Calculated properties

Formula & Space group & System & Functional & Result & measured \\
\hline
Ca2VOsO6 & P2_1/c & - & PBE+U & lattice constant a 5.428 Å; lattice constant b 5.590 Å; lattice constant c 9.405 Å; β of the conventional cell 124.9 ° & - \\
InGa2As3 & R3 & - & PBEsol & lattice constant a 7.087 Å; lattice constant c 20.25 Å; density 5.420 g/cm³; mean distance to the nearest neighbour 2.479 Å & - \\
PbZnSe2 & P3m1 & under 2 GPa pressure & PBE & lattice constant a 4.068 Å; lattice constant c 8.148 Å; density 6.122 g/cm³; mean distance to the nearest neighbour 2.572 Å; shortest distance from Zn to its first shell of neighbours 2.451 Å; longest distance from Zn to its first shell of neighbours 2.555 Å & - \\
BST50 (BaSrTi2O6) & Pmm2 & under 3 GPa pressure & PBEsol & lattice constant a 3.911 Å; lattice constant b 7.818 Å; lattice constant c 3.925 Å; density 5.764 g/cm³; mean distance to the nearest neighbour 2.083 Å; shortest distance from Ba to its first shell of neighbours 2.749 Å & - \\
Co3NiCu3Zn & P-6m2 & under 2 GPa pressure & PBEsol & lattice constant a 4.958 Å; lattice constant c 4.126 Å; density 9.292 g/cm³; mean distance to the nearest neighbour 2.456 Å; shortest distance from Cu to its first shell of neighbours 2.447 Å; longest distance from Cu to its first shell of neighbours 2.521 Å & - \\
In2TeSe & P4/mmm & under 3 GPa pressure & r2SCAN & lattice constant a 3.644 Å; lattice constant c 7.447 Å; density 7.323 g/cm³; mean distance to the nearest neighbour 3.143 Å; shortest distance from In to its first shell of neighbours 3.106 Å; longest distance from In to its first shell of neighbours 3.644 Å & - \\
Bi5AsSe3Te3 & P3m1 & +3% biaxial strain in the (0001) plane & PBE+D3(BJ) & lattice constant a 4.370 Å; lattice constant c 22.10 Å; density 7.902 g/cm³; mean distance to the nearest neighbour 2.991 Å; shortest distance from Se to its first shell of neighbours 2.798 Å; longest distance from Se to its first shell of neighbours 3.117 Å & - \\
hafnium titanate (HfTiO4) & P-4m2 & under 9 GPa pressure & r2SCAN & lattice constant a 3.441 Å; lattice constant c 5.044 Å; density 8.071 g/cm³; mean distance to the nearest neighbour 1.970 Å; shortest distance from Hf to its first shell of neighbours 1.993 Å; longest distance from Hf to its first shell of neighbours 1.993 Å & HfTiO4 (Pbcn) at ambient pressure: density = 7.21 g/cm³ \\
TaNbN & Cm & +1.5% biaxial strain in the (001) plane & PBEsol & lattice constant a 5.339 Å; lattice constant b 9.249 Å; lattice constant c 4.868 Å; density 11.93 g/cm³; mean distance to the nearest neighbour 2.150 Å; shortest distance from Nb to its first shell of neighbours 2.156 Å & - \\
LaNiGa2 & Cmmm & uniaxial strain ∥ [010]: +2.4% & PBE & lattice constant a 4.248 Å; lattice constant b 18.15 Å; lattice constant c 4.215 Å; density 6.887 g/cm³; mean distance to the nearest neighbour 2.670 Å; shortest distance from Ga to its first shell of neighbours 2.478 Å & - \\
InGa2Al3N6 & P3m1 & - & PBE & lattice constant a 3.225 Å; lattice constant c 15.80 Å; density 4.891 g/cm³; mean distance to the nearest neighbour 1.939 Å & - \\
Pb8S6SeTe & R-3m & uniaxial strain ∥ [0001]: -1% & PBE & lattice constant a 4.328 Å; lattice constant c 83.75 Å; density 7.541 g/cm³; mean distance to the nearest neighbour 3.029 Å; shortest distance from S to its first shell of neighbours 3.003 Å; longest distance from S to its first shell of neighbours 3.017 Å & - \\
NbWSe4 & P-6m2 & - & r2SCAN+rVV10 & lattice constant a 3.380 Å; lattice constant c 13.00 Å; density 7.652 g/cm³; mean distance to the nearest neighbour 2.564 Å; shortest distance from Se to its first shell of neighbours 2.547 Å; longest distance from Se to its first shell of neighbours 2.582 Å & - \\
MgZnSe2 & Pmn2_1 & - & PBEsol & lattice constant a 4.080 Å; lattice constant b 7.147 Å; lattice constant c 6.651 Å; density 4.240 g/cm³; mean distance to the nearest neighbour 2.473 Å & - \\
ScAl3C3 & P6_3/mmc & (0001)-plane biaxial strain: +1.5% & r2SCAN & lattice constant a 3.396 Å; lattice constant c 16.62 Å; density 3.239 g/cm³; mean distance to the nearest neighbour 2.076 Å; shortest distance from C to its first shell of neighbours 1.961 Å; longest distance from C to its first shell of neighbours 2.082 Å & unstrained ScAl3C3 (P63/mmc): a = 3.355, c = 16.776 Å \\
Sm2CoZn4Sn & Cmcm & - & PBE & lattice constant a 4.413 Å; lattice constant b 16.05 Å; lattice constant c 9.038 Å & - \\
B2NP & P3m1 & - & PBEsol & lattice constant a 2.883 Å; lattice constant c 14.37 Å; density 3.206 g/cm³; mean distance to the nearest neighbour 1.691 Å & - \\
Al3InN4 & Cm & - & r2SCAN & lattice constant a 11.77 Å; lattice constant b 3.202 Å; lattice constant c 5.574 Å; density 4.501 g/cm³; mean distance to the nearest neighbour 1.917 Å; β of the conventional cell 117.8 ° & - \\
Nd2Mn3Sb3O14 & C2/m & - & PBE+U & lattice constant a 12.46 Å; lattice constant b 7.446 Å; lattice constant c 7.355 Å; β of the conventional cell 124.2 ° & - \\
TaTiRu2 & P4/mmm & - & PBEsol & lattice constant a 3.073 Å; lattice constant c 6.255 Å; density 12.12 g/cm³; mean distance to the nearest neighbour 2.660 Å; shortest distance from Ti to its first shell of neighbours 2.643 Å; longest distance from Ti to its first shell of neighbours 2.643 Å & - \\
Cd2TeSe & Cm & uniaxial strain ∥ [010]: -3% & r2SCAN & lattice constant a 16.73 Å; lattice constant b 4.366 Å; lattice constant c 7.860 Å; density 5.652 g/cm³; mean distance to the nearest neighbour 2.703 Å; shortest distance from Cd to its first shell of neighbours 2.662 Å & - \\
Dy3Co6In2 & Im-3m & - & PBE & lattice constant a 9.145 Å & - \\
bismuth tantalate (BiTaO4) & I4_1/amd & - & PBEsol & lattice constant a 7.453 Å; lattice constant c 6.763 Å; density 8.026 g/cm³; mean distance to the nearest neighbour 1.939 Å; shortest distance from O to its first shell of neighbours 1.855 Å; longest distance from O to its first shell of neighbours 1.855 Å & BiTaO4 (phase not stated): density = 9.149 g/cm³ (from XRD lattice parameters) \\
Tl2MnGeTe4 & I-42m & - & PBEsol & lattice constant a 8.320 Å; lattice constant c 6.785 Å; density 7.400 g/cm³; mean distance to the nearest neighbour 2.831 Å & a = 8.399, c = 6.963 Å \\
TaWS2Se2 & - & 2D form, uniaxially strained in-plane by +1.6%, normal to a shortest lattice vector & PBEsol & lattice constant a 3.283 Å; lattice constant b 5.795 Å; mean distance to the nearest neighbour 2.459 Å; height between the outermost atoms 3.420 Å; shortest distance from W to its first shell of neighbours 2.408 Å; longest distance from W to its first shell of neighbours 2.558 Å & - \\
W2MoReS8 & P3m1 & - & rVV10 & lattice constant a 3.222 Å; lattice constant c 24.73 Å; density 6.769 g/cm³; mean distance to the nearest neighbour 2.436 Å & - \\
PbTi2SiO8 & P3m1 & - & PBEsol & lattice constant a 5.885 Å; lattice constant c 9.683 Å; density 2.624 g/cm³; mean distance to the nearest neighbour 1.740 Å; shortest distance from Si to its first shell of neighbours 1.614 Å; longest distance from Si to its first shell of neighbours 1.631 Å & - \\
PrMnCo & Ima2 & (001)-plane biaxial strain: -2.4% & PBE & lattice constant a 5.211 Å; lattice constant b 7.170 Å; lattice constant c 5.007 Å; density 9.045 g/cm³; mean distance to the nearest neighbour 2.658 Å; shortest distance from Mn to its first shell of neighbours 2.503 Å & - \\
Sr2Hg4TlIn & R-3m & -3.6% uniaxial strain along [0001] & PBEsol & lattice constant a 5.348 Å; lattice constant c 25.02 Å; density 10.42 g/cm³; mean distance to the nearest neighbour 3.099 Å; shortest distance from Hg to its first shell of neighbours 3.043 Å; longest distance from Hg to its first shell of neighbours 3.730 Å & - \\
ScInGaAlO6 & R3 & (0001)-plane biaxial strain: -1.5% & PBEsol & lattice constant a 5.091 Å; lattice constant c 13.93 Å; density 5.616 g/cm³; mean distance to the nearest neighbour 1.952 Å; shortest distance from In to its first shell of neighbours 2.070 Å; longest distance from In to its first shell of neighbours 2.270 Å & - \\
SnSi11 & C222 & (001)-plane biaxial strain: -0.75% & r2SCAN & lattice constant a 2.696 Å; lattice constant b 6.806 Å; lattice constant c 21.09 Å; density 3.671 g/cm³; mean distance to the nearest neighbour 2.486 Å; shortest distance from Sn to its first shell of neighbours 2.696 Å & - \\
hexagonal gadolinium chloride & - & uniaxial strain ∥ [0001]: -1% & PBEsol & lattice constant a 7.357 Å; lattice constant c 4.004 Å; density 4.664 g/cm³; mean distance to the nearest neighbour 2.780 Å; shortest distance from Gd to its first shell of neighbours 2.780 Å; longest distance from Gd to its first shell of neighbours 2.916 Å & unstrained GdCl3 (P63/m): density = 4.52 g/cm³; unstrained GdCl3 (hexagonal, P63/m): a = 7.36, c = 4.11 Å \\